Calculated properties

compound & symmetry & system & experiment & method & remark & result \\
\hline
NiSnO$_{3}$ & R3c, rhombohedral & - & - & PBEsol+SOC & - & maximum site-projected spin moment 1.419 μ_B; highest atom-resolved orbital moment m$_{L}$ in absolute value 0.131 μ_B \\
Tl2VCl3F3 & Fmm2 & - & - & SCAN+rVV10 & - & maximum site-projected spin moment 0.963 μ_B \\
CsUAuSe$_{3}$ & Cmcm, orthorhombic & (110) surface, slab thickness = 4.0 Å & - & DFT-PBEsol & - & maximum site-projected spin moment 1.972 μ_B; near-Fermi-level density of states (DOS, window half-width ≈ 0.2 eV) 1.211 states/eV per atom; electron spin polarization in an energy window around E$_{F}$ 100 % \\
CaCdFe$_{2}$Ge$_{4}$O$_{12}$ & C2, monoclinic & - & - & hybrid DFT (HSE06) & - & maximum site-projected spin moment 3.694 μ_B \\
Na$_{2}$ZrGe$_{2}$O$_{7}$ & P$\bar{1}$, triclinic & F substituting for O (site 4 of 7), 1 out of 14 & - & r²SCAN+rVV10 & doubtful: differences from other cells or methods may come from unequal k-meshes, smearings or other settings & maximum site-projected spin moment 0.141 μ_B \\
K2AgVSe4 & Fddd & (100) surface, 4.4 Å film & - & hybrid DFT (HSE06) & - & maximum site-projected spin moment 2.602 μ_B \\
Ni2VPO7 & Cm & Pd substituting for Ni, 1 in 6 & - & DFT (r2SCAN) & - & maximum site-projected spin moment 1.685 μ_B \\
beta-NiB$_{4}$O$_{7}$ & - & - & - & DFT (LDA) & - & maximum site-projected spin moment 1.600 μ_B \\
Sc$_{7}$NiCl$_{12}$ & R$\bar{3}$, rhombohedral & - & - & SOGGA11 & - & maximum site-projected spin moment 0.486 μ_B \\
In2CuMnS4 & I-42m & Tl substituting for In, 1 in 8 & - & rMS-RPBEl & - & maximum site-projected spin moment 4.288 μ_B \\
NiCuF$_{6}$ & R$\bar{3}$, rhombohedral & - & - & hybrid DFT (HSE06) & doubtful & maximum site-projected spin moment 1.184 μ_B \\
orthorhombic perovskite SrZrO$_{3}$ & Pnma, orthorhombic & Bi substituting for Sr, 1 out of 8 & - & r²SCAN+D3(BJ)-ATM & doubtful: the result may have an error that comes from the set-up or the analysis & maximum site-projected spin moment 0.185 μ_B \\
Ti$_{4}$RhCo & P4/mmm, tetragonal & - & - & PBEsol+SOC & doubtful & maximum site-projected spin moment 0.092 μ_B \\
manganous carbonate & #13 & - & MnCO3 (calcite, R-3c): ordered moment 5 μB (for Mn) & DFT-PBEsol & not the ground state & maximum site-projected spin moment 4.306 μ_B \\
orthorhombic perovskite CaVO$_{3}$ & - & Cl substituting for O (5-fold site), x_Cl = 8.33% & - & DFT (r2SCAN) & doubtful & maximum site-projected spin moment 1.165 μ_B \\
H$_{2}$MnOCl$_{2}$ & Pnma, orthorhombic & - & - & DFT (r2SCAN) & - & maximum site-projected spin moment 4.348 μ_B \\
Cr$_{2}$O$_{3}$ & - & (010) slab, ~8 Å thick, outermost Cr replaced by Al & - & MS-B86bl & - & maximum site-projected spin moment 2.843 μ_B \\
Cs4CdNi3F12 & R-3m & - & - & vdW-DF-C09 & - & maximum site-projected spin moment 1.640 μ_B \\
Ba$_{2}$CrNbO$_{6}$ & Fm$\bar{3}$m, cubic & - & - & PBEsol+U & not the ground state & maximum site-projected spin moment 2.517 μ_B \\
Ba$_{3}$NiGe$_{2}$O$_{8}$ & P$\bar{3}$m1, trigonal & - & - & DFT-PBEsol & - & maximum site-projected spin moment 1.599 μ_B \\
Cu3Nb2O8 & P-1 & - & ordered moment 0.89 μB (for Cu, the larger of two copper sites' moments, at 1.6 K, by neutron diffraction, on a powder) & r²SCAN+D3(BJ) & not the ground state & maximum site-projected spin moment 0.681 μ_B \\
α-Bi$_{2}$Se$_{3}$ & - & Ni substituting for Bi, 1 out of 14 & - & rVV10 & - & maximum site-projected spin moment 0.686 μ_B \\
Rb$_{4}$Zn$_{2}$PbSn & Amm2, orthorhombic & neutral vacancy on the Sn sublattice, supercell of 32 atoms & - & DFT (LDA) & - & maximum site-projected spin moment 0.000 μ_B \\
Fe$_{3}$Pt$_{4}$Ni$_{2}$ & C2/m, monoclinic & (100) surface, slab thickness = 3.9 Å & - & hybrid DFT (HSE06) & doubtful: the result may have an error that comes from the set-up or the analysis & maximum site-projected spin moment 3.581 μ_B \\